At the GGA-PBEsol level, tetragonal IrRuO4 (space group P-421m) shows a mean density of states in a window of roughly ±0.4 eV centred on EF of 0.490 states/eV per atom.
At the r²SCAN level, vanadium incorporated on the Hf sublattice (site 1 of 6) in monoclinic Hf2CN (space group Pm) (dopant: V, 16.7%) shows a mean density of states in a window of roughly ±0.4 eV centred on EF of 0.301 states/eV per atom.
According to GGA-PBEsol, monoclinic AgAu3 (space group C2/m) has a mean density of states in a window of roughly ±0.4 eV centred on EF of 0.286 states/eV per atom.
At the r²SCAN level, Cl incorporated on the P sublattice (ClP) (site 7 of 8) in monoclinic Th3YP8 (space group Pm) (1 in every 16 substituted) shows a mean density of states in a window of roughly ±0.4 eV centred on EF of 0.147 states/eV per atom.
At the GGA-PBEsol level, Bi2Se (space group P-3m1) (remark: doubtful) shows a mean density of states in a window of roughly ±0.4 eV centred on EF of 0.454 states/eV per atom.
According to revPBE, Hf2Sn2S3Te5 (space group Pm) has a mean density of states in a window of roughly ±0.4 eV centred on EF of 0.295 states/eV per atom.
According to r²SCAN, a neutral N monovacancy (VN) (next to 3 Hf and 3 Nb) in hexagonal Nb4ZrHf3N8 (space group P-6m2) (32-atom host supercell) has a mean density of states in a window of roughly ±0.4 eV centred on EF of 0.369 states/eV per atom.
At the DFT-LDA level, a neutral Rh monovacancy (VRh) (next to 10 Pt and 2 Rh) in tetragonal Rh3Pt5 (space group I4/mmm) (32-atom simulation cell, -0.5% equibiaxial strain parallel to (001)) shows a mean density of states in a window of roughly ±0.4 eV centred on EF of 1.546 states/eV per atom.
At the r2SCAN+SOC level, ThCr2Si2-type Pd2LaAs2 shows a mean density of states in a window of roughly ±0.4 eV centred on EF of 0.312 states/eV per atom.
At the GGA-PBE level, Nb shows a mean density of states in a window of roughly ±0.4 eV centred on EF of 1.403 states/eV per atom, an orientationally averaged unscreened plasma frequency of 9.090 eV and an orientation-averaged ρλ product of 3.946 10⁻¹⁶ Ω m². Experiment gives it a plasma energy of 7.91 eV (from infrared Drude fit, optical) and a product of resistivity and mean free path of 3.72 10⁻¹⁶ Ω m² (the material constant of Mayadas et al.).
According to DFT-LDA, Ge incorporated on the Si sublattice (GeSi) in orthorhombic MoTiSi (space group Ima2) (1 in every 8 substituted) has a mean density of states in a window of roughly ±0.4 eV centred on EF of 0.771 states/eV per atom.
According to optB86b-vdW, vanadium incorporated on the Mn sublattice in Heusler Co2MnGe (dopant: V, 12.5%) has a mean density of states in a window of roughly ±0.4 eV centred on EF of 0.463 states/eV per atom, a spin polarization ratio near the Fermi energy of 43.94 %, a total magnetic moment per cell of 38.03 Bohr magnetons and a largest local magnetic moment (spin contribution) of 3.048 Bohr magnetons.
According to GGA-PBE, Ni incorporated on the Pd sublattice (NiPd) in tetragonal Pb2Pd (space group I4/mcm) (1 in every 8 substituted) has a mean density of states in a window of roughly ±0.4 eV centred on EF of 0.512 states/eV per atom.
At the r²SCAN level, a neutral Lu monovacancy (VLu) in tetragonal Ru2LuSi2 (space group I4/mmm) (25-atom host supercell) shows a mean density of states in a window of roughly ±0.4 eV centred on EF of 0.460 states/eV per atom.
According to GGA-PBEsol, Zn incorporated on the Ni sublattice (ZnNi) in orthorhombic NiTiSi2 (space group Pmmm) (1 in every 8 substituted) has a mean density of states in a window of roughly ±0.4 eV centred on EF of 0.469 states/eV per atom.
At the DFT-LDA level, a 2D slab of WNbTe3S shows a mean density of states in a window of roughly ±0.4 eV centred on EF of 0.641 states/eV per atom.
According to WC, a neutral Mg monovacancy (VMg) (12-fold site) in C14 Mg2Ca (36-atom host supercell) has a mean density of states in a window of roughly ±0.4 eV centred on EF of 0.668 states/eV per atom.
At the GGA-PBE level, hexagonal Al3Ir2Mn3 (space group P-6m2) shows a mean density of states in a window of roughly ±0.4 eV centred on EF of 0.549 states/eV per atom and a largest local magnetic moment (spin contribution) of 3.306 Bohr magnetons.
At the GGA-PBEsol level, Si incorporated on the C sublattice (SiC) in tetragonal SnZnLu6C2 (space group P4/mmm) (1 in every 6 substituted) shows a mean density of states in a window of roughly ±0.4 eV centred on EF of 0.423 states/eV per atom.
At the r²SCAN level, a neutral Te vacancy (site 2 of 2) in In4Te3 (space group R-3m) (28-atom cell) shows a mean density of states in a window of roughly ±0.4 eV centred on EF of 0.380 states/eV per atom.
At the DFT-LDA level, Mn substituting for Ti (site 2 of 3) in Ti3VSi4 (space group Pmmm) (16.7% Mn) shows a mean density of states in a window of roughly ±0.4 eV centred on EF of 0.725 states/eV per atom, a spin polarization ratio near the Fermi energy of 4.21 % and a largest local magnetic moment (spin contribution) of 1.222 Bohr magnetons.
At the RPBE level, orthorhombic AuPt3 (space group Cmmm) shows a mean density of states in a window of roughly ±0.4 eV centred on EF of 1.060 states/eV per atom.
At the GGA-PBEsol level, beta-tin Si shows a mean density of states in a window of roughly ±0.4 eV centred on EF of 0.358 states/eV per atom.
At the PBE+D3(BJ) level, a neutral Cu-on-Sb antisite (CuSb) in cuprostibite (Cu2Sb) (24-atom host supercell) shows a mean density of states in a window of roughly ±0.4 eV centred on EF of 0.335 states/eV per atom.
At the r2SCAN+rVV10 level, a neutral Al monovacancy (VAl) (site 6 of 6) in orthorhombic Al12NbTaTi2 (space group Pmmm) (32-atom host supercell) shows a mean density of states in a window of roughly ±0.4 eV centred on EF of 0.421 states/eV per atom.
At the AM05 level, tetragonal SnIn2Ag3 (space group P4/mmm) shows a mean density of states in a window of roughly ±0.4 eV centred on EF of 0.366 states/eV per atom.
According to GGA-PBE, a neutral N monovacancy (VN) (site 2 of 4) in trigonal Zr2HfN3 (space group P-3m1) (36-atom host supercell) has a mean density of states in a window of roughly ±0.4 eV centred on EF of 0.295 states/eV per atom.
At the GGA-PBEsol level, S incorporated on the N sublattice (SN) (site 3 of 3) in monoclinic Nb2Ti3N5 (space group C2/m) (1 in every 15 substituted) shows a mean density of states in a window of roughly ±0.4 eV centred on EF of 0.440 states/eV per atom.
According to RPBE, a neutral Ta-on-Ti antisite (TaTi) in trigonal TiNbTaN3 (space group P3) (36-atom host supercell) has a mean density of states in a window of roughly ±0.4 eV centred on EF of 0.212 states/eV per atom.
According to GGA-PBEsol, TaFe2 (space group P63/mmc) (remark: doubtful) has a mean density of states in a window of roughly ±0.4 eV centred on EF of 1.271 states/eV per atom, a spin polarization ratio near the Fermi energy of -0.23 % and a largest local magnetic moment (spin contribution) of 0.821 Bohr magnetons.
According to PBE+D3(BJ), ZrMoS4 (space group P-6m2) has a mean density of states in a window of roughly ±0.4 eV centred on EF of 0.185 states/eV per atom.
According to GGA-PBE, In incorporated on the Ag sublattice (InAg) in rhombohedral SnAlLi5Ag (space group R3m) (1 in every 4 substituted) has a mean density of states in a window of roughly ±0.4 eV centred on EF of 0.304 states/eV per atom.